Simulation summary

elemental silver (Ag) in Fm-3m, cubic
functional: DFT-LDA
elastic stiffness coefficient c44: 61.82 GPa
Poisson's ratio from the Hill-averaged bulk and shear moduli: 0.373
isotropic aggregate V_P: 4.094 km s⁻¹
transverse elastic wave velocity in the polycrystal: 1.840 km s⁻¹
Θ_D (elastic): 244.6 K
observed: C44 = 46 GPa (cubic, single crystal, 298 K), Poisson's ratio = 0.367 (fcc), longitudinal speed of sound = 3.6 km/s (approximate), transverse speed of sound = 1.61 km/s (isotropic), Debye temperature = 210 K (calorimetric, specific heat)

Ni3YB2 in P6/mmm, hexagonal, keeping the YRh3B2 lattice
functional: DFT (PBEsol)
net spin moment: 0.00 μB per atom

SnMn2Ge in I4mm, tetragonal, biaxial ε_∥ = +1%, (001) plane
functional: HISS
atomic volume: 14.9 Å³/atom

AlCuNiTi in P-3m1, trigonal
functional: DFT (PBEsol)
frequency of the lowest Γ-point optical mode (negative values denote imaginary frequencies): 110.1 1/cm

Lu2RhCuGe4 in Amm2, -3% uniaxial strain along [010]
functional: r2SCAN meta-GGA
lattice parameter a: 4.294 angstrom
b lattice parameter: 3.839 angstrom
lattice parameter c: 17.37 angstrom
density: 9.357 g cm⁻³
mean NN distance: 2.534 angstrom
shortest bond length from Lu to its first coordination sphere: 3.004 angstrom

Nb4Fe2NiPtSn4 in I-4
functional: MACE-MPA-0 (machine-learned potential)
E_form: -0.29 eV/atom

Ag10TiHf in I4/mmm, tetragonal, under uniaxial strain of +0.5% in the [001] direction
functional: MACE-MPA-0 (machine-learned potential)
atomic volume: 18.2 Å³/atom

GaNiPdHf in F-43m, cubic, keeping the TiPdNiGa lattice
functional: WC
net spin moment: 0.00 μB per atom

RhInCu2 in Pmm2
functional: optB88-vdW
remark: doubtful: it includes the strain energy of another functional's geometry
E_form: 0.03 eV/atom

VCaB3O7 in Cmme, orthorhombic
functional: r2SCAN meta-GGA
max. atomic spin moment m_s: 1.860 μ_B

double perovskite RuLuBa2O6, starting from the Fm-3m structure
functional: MACE-MPA-0 (machine-learned potential)
atomic volume: 14.6 Å³/atom
observed: volume = 14.15 Å³/atom (diffraction)

SnHgNa2SSe3 in Cm, monoclinic
functional: DFT (PBEsol)
electron effective mass: 0.13 m_e